Simulation summary

formula	symmetry	system	functional	remark	result	experiment
SnGeO<sub>4</sub>	Pnc2	-	GW (G₀W₀@PBE)	-	calculated energy band gap 2.80 eV	-
Pt<sub>3</sub>S<sub>2</sub>Se<sub>4</sub>	P3m1	point defect P<sub>S</sub> (site 2 of 2), site fraction 1/8	r2SCAN	doubtful: the average over energy may be far from the value at the Fermi level itself, and can even change the other way	DOS near E<sub>F</sub> (about ±0.4 eV) 0.177 states/eV per atom	-
InAlN2	P3m1	neutral Al vacancy, 36-atom cell, from the pure elements	PBEsol	-	formation energy 8.73 eV	-
Mg<sub>3</sub>SeTe<sub>2</sub>	P6<sub>3</sub>mc	point defect Ga<sub>Mg</sub> (next to 1 Se and 3 Te), site fraction 1/18	HSE06	-	calculated maximum gap around the Fermi energy 1.773 eV; calculated highest occupied to lowest unoccupied eigenvalue gap 0.386 eV; total spin magnetic moment of the cell 0.977 Bohr magnetons; maximum local spin moment 0.253 Bohr magnetons	-
BaClBr	P4/nmm	(100) face, 12.3 Å thick	rev-vdW-DF2	doubtful: it includes the strain energy of another functional's geometry	E<sub>surf</sub> 0.35 J/m2	-
AlIn<sub>2</sub>P<sub>3</sub>	P3m1	point defect Ge<sub>P</sub> (next to 1 Al and 3 In), site fraction 1/12	PBE	doubtful: the moment doesn't fit the electron count, so bands are partly filled on this k-mesh	total spin magnetic moment of the cell 0.556 Bohr magnetons; maximum local spin moment 0.081 Bohr magnetons	-
ZrTe<sub>2</sub>	P-3m1	point defect V<sub>Zr</sub><sup>0</sup>, 27-atom cell, Zr-rich growth conditions	PBEsol	doubtful: it includes the strain energy of another functional's geometry	formation energy 4.46 eV	-
W<sub>2</sub>MoS<sub>6</sub>	-	point defect V<sub>Mo</sub><sup>0</sup> in a sheet, cell size N<sub>atoms</sub> = 36	HSE06	doubtful	calculated maximum gap around the Fermi energy 0.815 eV	-
MnFeSSe	R3m	-	LDA	-	net magnetization 1.21 μB per atom	-
FeLa<sub>2</sub>O<sub>2</sub>S<sub>2</sub>	C2/m	(010) face, 5.8 Å thick	PBE	-	maximum local spin moment 3.444 Bohr magnetons	-
ZnAl2	P-3m1	-	PBE+D3	-	DOS near E<sub>F</sub> (about ±0.2 eV) 0.339 states/eV per atom; average Fermi velocity 13.17 10⁵ m/s	-
C54-TiSi<sub>2</sub>	-	(001) face, 8.5 Å thick	PBEsol	-	workfunction 3.77 eV	TiSi2 (Fddd): work function 3.95 eV
SnSiC<sub>2</sub>	P3m1	point defect V<sub>Sn</sub><sup>0</sup> (site 3 of 3), 36-atom supercell, referenced to the pure elements	PBEsol+D3(BJ)	doubtful: it includes the strain energy of another functional's geometry	formation energy 6.40 eV	-
Rh<sub>3</sub>W	P6<sub>3</sub>/mmc	(0001) face, 4.4 Å thick	PET-OMAD-S (machine-learned potential)	-	E<sub>surf</sub> 2.27 J/m2	-
GeSb<sub>2</sub>SeTe<sub>3</sub>	-	point defect V<sub>Se</sub><sup>0</sup> in a sheet, cell size N<sub>atoms</sub> = 28	PBEsol	doubtful	ionization potential (IP) 4.23 eV	-
GaAl3Sb2As2	Pm	neutral Al vacancy (site 3 of 3), 32-atom cell	r2SCAN	doubtful: the moment doesn't fit the electron count, so bands are partly filled on this k-mesh	total spin magnetic moment of the cell 1.593 Bohr magnetons; maximum local spin moment 0.241 Bohr magnetons	-
Ti<sub>3</sub>CN<sub>2</sub>	Cmmm	-	PET-MAD-S 1.6 (machine-learned potential)	-	lowest zone-center optical phonon frequency (negative if imaginary) 198.3 cm⁻¹	-
TiHfN	Cmmm	point defect Ti<sub>Hf</sub><sup>0</sup>, cell size N<sub>atoms</sub> = 24	PBE	-	mean radial shift ⟨Δr⟩ of the defect's first neighbours (negative if inward) -0.051 Å; maximum host-atom displacement Δr<sub>max</sub> 0.067 Å	-
AsF<sub>5</sub>	I4/m	-	PBE+D3(BJ)	-	average volume per atom 13.7 Å3/atom	AsF5 (P63/mmc): volume 15.42 Å³/atom (diffraction)
Ti<sub>3</sub>ZrO<sub>8</sub>	I-42m	-	PBE	doubtful: it includes the strain energy of another functional's geometry	ΔE<sub>mix</sub> vs. P42/nmc ZrO<sub>2</sub> and P42/nmc TiO<sub>2</sub> -8.516 meV/atom	-
TiGeO<sub>4</sub>	Cmmm	-	PBEsol	-	highest zone-center phonon frequency of the computed cell 798.5 cm⁻¹	-
Mg3Zn2O5	R-3m	Bi substituting for Zn, 1 in 14	vdW-DF	doubtful: it includes the strain energy of another functional's geometry	substitution energy 4.53 eV	-
tetragonal TiPbO<sub>3</sub>	-	point defect Cl<sub>O</sub> (next to 1 Ti), 5.56% Cl-doped	PBEsol	doubtful: the moment doesn't fit the electron count, so bands are partly filled on this k-mesh	total spin magnetic moment of the cell 0.730 Bohr magnetons; maximum local spin moment 0.260 Bohr magnetons	-
SnSb<sub>2</sub>Te<sub>4</sub>	R-3m	-	HSE06	-	calculated E<sub>g</sub> (direct) 0.475 eV	-
Cd<sub>2</sub>ZnMg<sub>3</sub>S<sub>3</sub>Se<sub>3</sub>	P31m	-	PBEsol+D3(BJ)	doubtful: it includes the strain energy of another functional's geometry	ΔE<sub>f</sub> -0.99 eV/atom	-
Sn<sub>2</sub>Pb<sub>3</sub>S<sub>5</sub>	C2/m	(010) face, 8.8 Å thick	r2SCAN	-	average nearest-neighbor distance ⟨d<sub>NN</sub>⟩ 2.780 Å; separation of the film's two opposite outermost atomic planes 5.739 Å; shortest interatomic distance d<sub>min</sub> 2.697 Å	-
WNbS<sub>3</sub>Se	C2/m	-	rev-vdW-DF2	doubtful	DOS near E<sub>F</sub> (about ±0.4 eV) 0.466 states/eV per atom	-
TiHfSi<sub>2</sub>O<sub>8</sub>	Immm	-	PBE	-	ΔE<sub>mix</sub> vs. Cmmm TiSiO<sub>4</sub> and Cmmm HfSiO<sub>4</sub> 6.973 meV/atom	-
Li<sub>2</sub>GeO<sub>3</sub>	Cmc2<sub>1</sub>	(100) face, 4.8 Å thick	PBE	-	electron affinity χ 2.50 eV	-
Ni<sub>2</sub>YB<sub>2</sub>C	I4/mmm	point defect V<sub>C</sub><sup>0</sup>, cell size N<sub>atoms</sub> = 30	PBEsol	-	mean radial shift ⟨Δr⟩ of the defect's first neighbours (negative if inward) 0.103 Å; maximum host-atom displacement Δr<sub>max</sub> 0.103 Å	-
Pt<sub>2</sub>SnS<sub>2</sub>Se<sub>4</sub>	C2	-	r2SCAN	doubtful: it includes the strain energy of another functional's geometry	ΔE<sub>f</sub> -0.48 eV/atom	-
orthorhombic ZnSiN<sub>2</sub>	-	(100) face, 10.5 Å thick	PBEsol	-	calculated E<sub>g</sub> (direct) 2.082 eV	-